DFT results

At the DFT (r2SCAN) level, Mg5CuO6 (Cmmm, #65) (at a pressure of 5 GPa) shows a lattice constant a of 4.165 Å, a lattice constant b of 12.45 Å, a lattice constant c of 4.165 Å, a density of 4.324 g/cm³, a mean distance to the nearest neighbour of 2.066 Å and a mean distance from the Cu site to its 6 nearest neighbours of 2.086 Å.
According to PET-OMat-S (machine-learned potential), TaNb3N4 (Pm, #6) (under uniaxial strain of +0.5% in the [010] direction) has a volume of 13.3 Å³/atom.
At the PBE+D3(BJ) level, trigonal selenium (P3221, #154) (under uniaxial strain of -2% in the [0001] direction) shows a mean transverse strain of 1.211 %.
As measured, Ge (P63/mmc) has a highest zone-centre phonon of 299 cm⁻¹ (4-layer polytype, powder, Raman). According to PET-OMAD-S (machine-learned potential), hexagonal-diamond germanium (remark: without LO-TO splitting) has a top optical phonon of 285 cm-1.
At the DFT-PBE level, Mg8S7Se (P3m1, #156) (under uniaxial strain of -0.5% in the [1-100] direction) shows a lattice constant a of 4.044 Å, a lattice constant c of 26.43 Å, a density of 2.201 g/cm³, a mean distance to the nearest neighbour of 2.470 Å, a shortest distance from Mg to its first shell of neighbours of 2.460 Å and a longest distance from Mg to its first shell of neighbours of 2.594 Å.
At the DFT-PBE level, KBaHfBiO6 (F-43m, #216) (at a pressure of 12 GPa) shows a mean electron mass of 0.37 m_e.
As measured, ZrSiO4 (I41/amd) has a volume of 10.97 Å³/atom (diffraction). At the MACE-MPA-0 (machine-learned potential) level, ZrSiO4 (Pmc21) shows a volume of 11.3 Å³/atom.
At the MACE-MPA-0 (machine-learned potential) level, Ti2IrPdSi4 (Pm, #6) (-1.5% (001) biaxial strain) shows a volume of 14.1 Å³/atom.